| Crystal | Space group | System | Functional | Remark | Result | experiment |
|---|---|---|---|---|---|---|
| cubic RhPtAl2 | Fm-3m | - | MACE-MPA-0 (machine-learned potential) | doubtful: the cell is unstable against strain in DFT | elastic stiffness constant C11 183.4 GPa; elastic stiffness constant C12 195.2 GPa; elastic stiffness constant C44 85.30 GPa | - |
| Ni3AuSn2Sb | Cm | - | DFT (PBEsol) | - | volume 17.0 A^3/atom | - |
| orthorhombic Si7C | Pmm2 | - | GFN1-xTB (tight binding) | - | volume 18.8 A^3/atom | - |
| rhombohedral ScCuS2 | R-3m | - | B1WC | - | computed smallest valence-to-conduction band gap at the same k-point 3.122 eV | ScCuS2 (P3m1): smallest direct gap 2.3 eV (optical absorption) |
| monoclinic Hf2Ti2S5Se3 | Pm | - | r²SCAN+D3(BJ) | - | volume 21.7 A^3/atom | - |
| tetragonal Zr2MnPt9 | P4/mmm | - | SevenNet-l3i5 (machine-learned potential) | - | elastic stiffness constant C44 73.94 GPa; VRH Poisson's ratio 0.360; longitudinal sound velocity v_l (polycrystalline) 4.207 km/s; transverse sound velocity v_t of the polycrystalline aggregate 1.970 km/s; Debye temperature (elastic) 260.2 K | - |
| monoclinic SrMg2PbTe4 | P2/m | - | DFT (PBEsol) | - | Voigt–Reuss–Hill shear modulus 23.11 GPa; Hill-averaged Young's modulus 59.16 GPa; VRH Poisson's ratio 0.280; longitudinal sound velocity v_l (polycrystalline) 3.588 km/s; transverse sound velocity v_t of the polycrystalline aggregate 1.983 km/s | - |
| monoclinic CO2 (carbon dioxide) | Cc | - | TPSS | - | computed electronic band gap 7.35 eV | - |
| trigonal Mo2SSe2Te | P3m1 | (0001)-plane biaxial strain: +1% | HSE03 | - | computed electronic band gap 0.55 eV | - |
| orthorhombic Ga4AlInN6 | Cmmm | - | rev-vdW-DF2 | - | volume 10.2 A^3/atom | - |
| Y2In2SeS5 | Cm | - | PET-OMat-S+D3(BJ) (machine-learned potential) | - | heat of formation -1.36 eV per atom | - |
| V4Rh4As3P | Pm | on the lattice of Nb4Rh4As3P | r2SCAN meta-GGA | - | magnetic moment 0.57 μB per atom | - |
| orthorhombic Ti2CuAl | Pmmm | pressurized to 4 GPa | EAM (force field) | doubtful: it relaxed to a cell whose proportions differ from the given one's by over 8% | volume 15.5 A^3/atom | - |
| Ba3InO | Pm-3m | - | r2SCAN meta-GGA | - | average DOS within approximately ±0.2 eV of the Fermi level 0.938 states/eV per atom | - |
| cubic Rb2MnCl6 | Fm-3m | uudd state | HSE06+SOC | - | computed electronic band gap 2.26 eV | - |
| rhombohedral InGa3Al2N6 | R3 | (11-20)-plane biaxial strain: -3% | DFT (PBEsol) | - | hole effective mass m_h* harmonically averaged over directions 0.584 m_e; energy difference ΔE with respect to the unstrained lattice 24.30 meV/atom; mean biaxial stress (tension positive) -11.23 GPa | - |
| rhombohedral As2S2Se | R3m | - | rev-vdW-DF2 | - | Voigt–Reuss–Hill shear modulus 27.91 GPa; Hill-averaged Young's modulus 68.72 GPa; elastic stiffness constant C11 121.9 GPa; elastic stiffness constant C12 31.79 GPa; elastic stiffness constant C13 21.30 GPa | - |
| indium β-alumina (InAl11O17) | - | - | r2SCAN meta-GGA | - | lowest zone-centre optic mode frequency (negative when imaginary) 39.61 cm-1; average high-frequency dielectric constant 3.069; isotropically averaged refractive index n(λ → ∞) 1.752; Δn (n_e − n_o) 0.017 | - |
| Ti3GeN2 | P63/mmc | - | AM05+SOC | - | average DOS within approximately ±0.4 eV of the Fermi level 0.457 states/eV per atom | - |
| monoclinic Co2In | C2/m | - | MACE-MPA-0 (machine-learned potential) | - | Voigt–Reuss–Hill shear modulus 36.54 GPa; Hill-averaged Young's modulus 99.42 GPa; VRH Poisson's ratio 0.360; longitudinal sound velocity v_l (polycrystalline) 4.302 km/s; transverse sound velocity v_t of the polycrystalline aggregate 2.011 km/s; Debye temperature (elastic) 278.0 K | - |
| rhombohedral CrP2Se6 | R3 | - | TM | - | average DOS within approximately ±0.2 eV of the Fermi level 0.490 states/eV per atom; largest on-site spin moment 2.697 Bohr magnetons | - |
| alpha-TiAu | - | [001] axis strained uniaxially by +0.8% | PBEsol+DMFT | - | largest long-lived d-shell local moment in the paramagnetic state 0.086 Bohr magnetons; largest instantaneous d-shell magnetic moment 1.658 Bohr magnetons; quasiparticle mass enhancement 1/Z 1.149 | - |
| tetragonal ScTe4 | P4/mcc | - | HSE06 hybrid DFT | doubtful | average DOS within approximately ±0.2 eV of the Fermi level 0.277 states/eV per atom | - |
| monoclinic C5Cl3MnO5Sn | P2_1/c | (001)-plane biaxial strain: +1% | r2SCAN meta-GGA | - | conduction-band effective mass 1.93 m_e | - |
| Y4AsSb2Se | Imma | Imma order with 62% unlike pairs | HISS | - | average DOS within approximately ±0.4 eV of the Fermi level 0.213 states/eV per atom | - |
| hexagonal ZnS (zinc sulfide) | P6_3mc | pressurized to 2.5 GPa | DFT (PBEsol) | - | volume 18.7 A^3/atom | ZnS (4-layer polytype, P63mc) at ambient pressure: volume 19.81 Å³/atom (diffraction) |
| tetragonal Tl2SeCl4Br2 | I4/mmm | (001)-plane biaxial strain: +3% | r2SCAN meta-GGA | - | computed electronic band gap 2.16 eV | - |
| tetragonal Cu2MnGaSe4 | I-42m | - | PBEsol+DMFT | - | computed electronic band gap 0.00 eV | - |
| rhombohedral Al7P4Sb3 | R3 | (11-20)-plane biaxial strain: -2% | HSE06 hybrid DFT | - | conduction-band effective mass 0.31 m_e | - |
| tetragonal CoPd7Si2 | I4/mmm | - | MACE-MPA-0 (machine-learned potential) | - | bulk modulus B 150 GPa | - |
| monoclinic Zr2CoSi2 | C2/m | [001] axis strained uniaxially by +1.5% | r2SCAN meta-GGA | - | d_max from Co to its first coordination shell 2.408 Å; strain averaged over the two transverse directions -0.351 % | - |
| rhombohedral KCuC2N2 | R-3m | - | TASK | doubtful | hole effective mass m_h* harmonically averaged over directions 7.337 m_e | - |